## Pd3PtAg2S6 (P-3m1), at 4 GPa
B1WC results
calculated direct gap E_g,dir: 1.193 eV

## SrRu2O6 (P-31m), +0.8% biaxial strain in the (10-10) plane
GAM results
remark: without LO-TO splitting
highest-frequency Γ mode without LO–TO splitting: 613 cm-1
observed: unstrained SrRu2O6 (layered hexagonal, Ru honeycomb, P-31m): highest zone-centre phonon = 632.5 cm⁻¹ (powder, 300 K, polarized Raman)